First-principles data

C₂₀H₂₀F₆O₄PS₁₂ in P1̄, #2, under an applied pressure of 3 GPa; r2SCAN+D3(BJ); wavenumber of the lowest-lying optical phonon at the Brillouin zone centre (negative if imaginary): 42.74 cm⁻¹
Mn-Cu-Al compound Mn₂Cu₃Al in P4mm, #99; PET-OMat-S (machine-learned potential); wavenumber of the lowest-lying optical phonon at the Brillouin zone centre (negative if imaginary): 111.9 cm⁻¹
CuN₂ (copper nitride) in R3̄m, #166; rev-vdW-DF2; wavenumber of the lowest-lying optical phonon at the Brillouin zone centre (negative if imaginary): 334.5 cm⁻¹
Ti-Co-Ag compound Ti₅Co₄Ag in P4/mmm, #123; EAM (force field) (remark: doubtful: it relaxed to a cell whose proportions differ from the given one's by over 8%); wavenumber of the lowest-lying optical phonon at the Brillouin zone centre (negative if imaginary): 63.62 cm⁻¹
CdHg₄MgSe₂Te₄ in C2, #5; MACE-MPA-0+D3(BJ) (machine-learned potential) (remark: doubtful: it relaxed to a cell whose proportions differ from the given one's by over 8%); wavenumber of the lowest-lying optical phonon at the Brillouin zone centre (negative if imaginary): 17.34 cm⁻¹
Ba₄O₆Sb in R3̄c, #167; MACE-MPA-0 (machine-learned potential); wavenumber of the lowest-lying optical phonon at the Brillouin zone centre (negative if imaginary): -285.4 cm⁻¹
ordered Sc₀.₆In₀.₄N in Immm, #71, +3% biaxial strain parallel to (100), zero out-of-plane strain; r2SCAN meta-GGA; wavenumber of the lowest-lying optical phonon at the Brillouin zone centre (negative if imaginary): 97.54 cm⁻¹
UBi₂O₆ (uranium bismuth oxide) in P3̄m1, #164, under biaxial strain of +1% in the (0001) plane; DFT (PBEsol); wavenumber of the lowest-lying optical phonon at the Brillouin zone centre (negative if imaginary): 65.03 cm⁻¹; average ε∞: 7.814; orientationally averaged refractive index in the long-wavelength limit: 2.795; refractive index difference ne − no: -0.043
AgPd5AlGa in I4mm; PET-OMat-S (machine-learned potential); wavenumber of the lowest-lying optical phonon at the Brillouin zone centre (negative if imaginary): 97.35 cm⁻¹
Nb-V-W compound Nb₃V₂W₃ in Immm, #71; PET-MAD-S 1.6 (machine-learned potential); wavenumber of the lowest-lying optical phonon at the Brillouin zone centre (negative if imaginary): 76.47 cm⁻¹
AgIn4AlSe8 in P-42m; DFT (PBEsol); wavenumber of the lowest-lying optical phonon at the Brillouin zone centre (negative if imaginary): 34.43 cm⁻¹
CaTiH₆ (calcium titanium hydride) in R3̄, #148; DFT-LDA; wavenumber of the lowest-lying optical phonon at the Brillouin zone centre (negative if imaginary): -1323 cm⁻¹
Fe-Ru-Pd-Ni compound Fe₇Ru₃PdNi₃ in P4mm, #99; PET-OMat-S (machine-learned potential); wavenumber of the lowest-lying optical phonon at the Brillouin zone centre (negative if imaginary): 44.95 cm⁻¹
Pt4Co4Ga in I4/mmm; DFT (PBEsol); wavenumber of the lowest-lying optical phonon at the Brillouin zone centre (negative if imaginary): 91.31 cm⁻¹
Sc-Fe-Co compound Sc₄FeCo₃ in P4/mmm, #123; SevenNet-l3i5 (machine-learned potential); wavenumber of the lowest-lying optical phonon at the Brillouin zone centre (negative if imaginary): 54.31 cm⁻¹
CH₆F₆N₃As in R3̄m, #166, under an applied pressure of 4.5 GPa; r2SCAN+D3(BJ); wavenumber of the lowest-lying optical phonon at the Brillouin zone centre (negative if imaginary): 86.20 cm⁻¹
Ti6CoS2 in P-62m; SevenNet-l3i5 (machine-learned potential); wavenumber of the lowest-lying optical phonon at the Brillouin zone centre (negative if imaginary): 82.74 cm⁻¹
monoclinic hafnium oxide, under biaxial strain of -0.75% in the (001) plane; DFT (PBEsol); wavenumber of the lowest-lying optical phonon at the Brillouin zone centre (negative if imaginary): 109.6 cm⁻¹; average ε∞: 4.891; orientationally averaged refractive index in the long-wavelength limit: 2.212; vs expt.: HfO2 (monoclinic, P21/c): refractive index 2.01 (film, at 550 nm, spectroscopic ellipsometry); unstrained HfO2 (phase not stated): electronic permittivity 4 (from refractive index squared)
AlGa₃PSb₃ in Pmm2, #25; DFT (PBEsol); wavenumber of the lowest-lying optical phonon at the Brillouin zone centre (negative if imaginary): 47.45 cm⁻¹
Sc-Mn-Ga compound ScMnGa in P4/nmm, #129; SevenNet-l3i5 (machine-learned potential); wavenumber of the lowest-lying optical phonon at the Brillouin zone centre (negative if imaginary): 96.61 cm⁻¹
Sr2CuAuO4 in C2/m; SevenNet-l3i5 (machine-learned potential); wavenumber of the lowest-lying optical phonon at the Brillouin zone centre (negative if imaginary): 59.51 cm⁻¹
CO2-III in Cmce; PET-MAD-S 1.6+D3(BJ) (machine-learned potential); wavenumber of the lowest-lying optical phonon at the Brillouin zone centre (negative if imaginary): 60.39 cm⁻¹
ordered Mg₀.₅Zn₀.₅S in P4̄m2, #115, +1.5% biaxial strain parallel to (001), zero out-of-plane strain; HSE06 hybrid DFT; wavenumber of the lowest-lying optical phonon at the Brillouin zone centre (negative if imaginary): 115.2 cm⁻¹
ordered BaCl₁.₅Br₀.₅ in P3̄m1, #164; DFT (PBEsol); wavenumber of the lowest-lying optical phonon at the Brillouin zone centre (negative if imaginary): 54.72 cm⁻¹